Simulation summary

HSE12 run on MnP-type PdSi (Pnma), at 3 GPa finished: electronic density of states near the Fermi level (within about 0.2 eV) = 0.174 states/eV per atom
DFT (PBEsol) run on Ba2AgAl (R3m) finished: single-crystal elastic constant C13 = 7.95 GPa, single-crystal elastic constant C33 = 11.18 GPa, single-crystal elastic constant C44 = 3.59 GPa, Voigt-Reuss-Hill Poisson ratio ν_VRH = 0.293, speed of sound (longitudinal, polycrystalline) = 2.264 km/s, aggregate shear-wave velocity VS = 1.224 km/s
PET-MAD-S 1.6+D3(BJ) (machine-learned potential) run on ZrSPo (Pnma) (remark: without LO-TO splitting) finished: top zone-centre optical mode = 321 1/cm
PET-OMat-S (machine-learned potential) run on Zr4Mo3 (I4/mmm) finished: single-crystal elastic constant C11 = 197.6 GPa, single-crystal elastic constant C12 = 79.73 GPa, single-crystal elastic constant C13 = 81.85 GPa, single-crystal elastic constant C33 = 147.5 GPa, single-crystal elastic constant C44 = -201.2 GPa
SCAN+rVV10 run on La2TiN2S2 (I4/mmm) (remark: doubtful) finished: effective mass of electrons = 0.28 m₀
PET-OMat-S (machine-learned potential) run on Sr3Ga (P4/mmm) finished: lowest optical phonon frequency at Γ (imaginary shown as negative) = 47.11 1/cm
SevenNet-l3i5+D3(BJ) (machine-learned potential) run on Mg2InSbN4 (Pmn21) finished: enthalpy of formation = -0.4 eV/atom
r2SCAN+D3(BJ) run on CS2 (P42/mnm), at 3 GPa (remark: without LO-TO splitting) finished: top zone-centre optical mode = 1544 1/cm [experiment: CS2 (Cmce) at ambient pressure: highest zone-centre phonon 1530 cm⁻¹ (ATR infrared)]
r2SCAN+rVV10 run on Cd2Ti2SnO8 (C2/m) finished: calculated smallest direct gap = 3.323 eV
SevenNet-0 (machine-learned potential) run on Ga2Al3N3P2 (R3m) (remark: without LO-TO splitting) finished: top zone-centre optical mode = 677 1/cm
vdW-DF2 run on Sc2Ru4GaIn (P4/mmm) finished: atomic volume = 17 Å^3/atom
r2SCAN meta-GGA run on V2CrN (P63/mmc), on the lattice of Ti2CrN (remark: doubtful) finished: net magnetic moment μ = 0.4 μ_B/atom
PET-OMat-S (machine-learned potential) run on Ba2CoAl (R3m) finished: single-crystal elastic constant C11 = 35.72 GPa, single-crystal elastic constant C12 = 23.06 GPa, single-crystal elastic constant C13 = 0.15 GPa, single-crystal elastic constant C33 = 0.21 GPa, single-crystal elastic constant C44 = -0.29 GPa
r2SCAN meta-GGA run on Sc2NiGaO6 (R3), on the lattice of Sc2NiAlO6 finished: net magnetic moment μ = 0.1 μ_B/atom
MACE-MPA-0 (machine-learned potential) run on Y3Sb2Te (P-3m1) finished: lowest optical phonon frequency at Γ (imaginary shown as negative) = 74.78 1/cm
RPA@PBEsol run on TaCo2In (P4/mmm) (remark: doubtful: it includes the strain energy of another functional's geometry) finished: enthalpy of formation = -0.1 eV/atom
optB88-vdW run on L12 TiPt3, +1% uniaxial strain along [001], other dimensions held finished: E_strained − E_unstrained = 1.542 meV atom⁻¹, stress along the uniaxial loading direction (positive for tension) = 3.288 GPa
HSE06 hybrid DFT run on Sc2Fe17 (R-3m) finished: net magnetic moment μ = 2.3 μ_B/atom
DFT (PBEsol) run on Pb5S2SeTe2 (I4mm), at 1 GPa finished: atomic volume = 29 Å^3/atom
r2SCAN meta-GGA run on Mn4GaAl3 (Pmmm), no spin finished: calculated band-gap energy = 0.0 eV
SevenNet-0 (machine-learned potential) run on CsScMgF6 (P312) finished: modulus of rigidity (Hill average) = 11.93 GPa, Young's modulus (Voigt–Reuss–Hill average) = 31.30 GPa, single-crystal elastic constant C11 = 64.13 GPa, single-crystal elastic constant C12 = 32.40 GPa, single-crystal elastic constant C13 = 15.02 GPa, single-crystal elastic constant C33 = 27.70 GPa
PET-OMAD-S+D3(BJ) (machine-learned potential) run on C6H10S2 (P21/c), +1.5% biaxial strain in the (001) plane finished: atomic volume = 10 Å^3/atom
HSE06 hybrid DFT run on Mg2AgCl5 (Cmcm) finished: atomic volume = 23 Å^3/atom
mTASK run on Li2Lu2Pd2SiGe (R3m) finished: reciprocal of the direction-averaged inverse hole effective mass = 0.178 m₀
rev-vdW-DF2 run on AuCl3 (P21/c), +1% biaxial strain in the (001) plane finished: effective mass of electrons = 1.77 m₀
r2SCAN+rVV10 run on C6H4BrNO3 (P21/c), at 2 GPa finished: effective mass of electrons = 1.53 m₀
HSE06 hybrid DFT run on LaCdPb (P63mc) (remark: doubtful) finished: enthalpy of formation = -0.6 eV/atom
rVV10 run on Hf2SnV2Se10 (P-3m1) finished: enthalpy of formation = -0.8 eV/atom
r2SCAN meta-GGA run on Sr2PdCd (P4/mmm) finished: atomic volume = 29 Å^3/atom
MACE-MPA-0 (machine-learned potential) run on Ni2CuAgIn2 (Amm2) finished: bulk modulus K = 84 GPa
DFT (PBEsol) run on RbKNaSb (P-3m1) finished: effective mass of electrons = 0.11 m₀
SCAN run on Na2AgAuTe2 (P-6m2) finished: calculated band-gap energy = 0.0 eV